Calculated properties

Compound & Space group & Case & Functional & Remark & Result & experiment \\
\hline
Ag₂HgGeS₃Te & Cm, #8 & - & r2SCAN+D3(BJ) & - & heat of formation -0.27 eV atom⁻¹ & - \\
NaLi₃Cl₂I₂ & C2, #5 & - & PBEsol & without LO-TO splitting & maximum zone-center phonon frequency (no LO-TO splitting) 372 cm^-1 & - \\
TaAl & I4₁/amd, #141 & - & r²SCAN & - & atomic volume 16.7 A^3/atom & - \\
Zn3SnSe4 & I-42m & - & SCAN0 & - & computed minimum direct energy gap 2.854 eV & - \\
Ga₂SiS & I4̄2d, #122 & - & vdW-DF2 & - & atomic volume 24.6 A^3/atom & - \\
Si₃GeSn₂ & I4̄m2, #119 & - & GFN1-xTB (tight binding) & - & bulk modulus B0 71 GPa & - \\
TiAl3-type VPt₃ & - & ε_[110] = +0.75%, uniaxial & r2SCAN+D3(BJ) & - & magnetization M 0.26 μ_B/atom & unstrained VPt3 (I4/mmm): saturation moment per atom = 0.025 μB (4.2 K, high-field magnetization to 150 kOe) \\
Bi4SSeTe4 & Pm & - & r2SCAN+D3(BJ) & - & atomic volume 32.3 A^3/atom & - \\
MgAg₂GeSe₄ & I4̄, #82 & ε = +1.6% along [100], all other strain components zero & PBEsol & - & lowest zone-centre optic mode frequency (negative when imaginary) 22.76 cm^-1 & - \\
Na₂PbSnCl₆ & R3, #146 & - & B3LYP+SOC & - & atomic volume 31.5 A^3/atom & - \\
Sc₃CoAl₃Ga₂ & P6̄2m, #189 & - & MACE-MPA-0 (machine-learned potential) & - & heat of formation -0.64 eV atom⁻¹ & - \\
BeZn2CdSe4 & P-42m & - & M08-HX & - & computed band gap Eg 4.90 eV & - \\
Pd2CuAl3 & P4/mmm & - & SOGGA & - & mean density of states in a window of roughly ±0.2 eV centred on EF 0.271 states/eV per atom & - \\
AuCrO₂ & R3̄m, #166 & - & BEEF-vdW & not the ground state & heat of formation -1.33 eV atom⁻¹ & - \\
Ga₃SbN₂ & Cmc2₁, #36 & - & r²SCAN & - & computed band gap Eg 1.03 eV & - \\
PtCo₂Si₂ & P4/mbm, #127 & - & r2SCAN+rVV10 & doubtful: it includes the strain energy of another functional's geometry & heat of formation -0.43 eV atom⁻¹ & - \\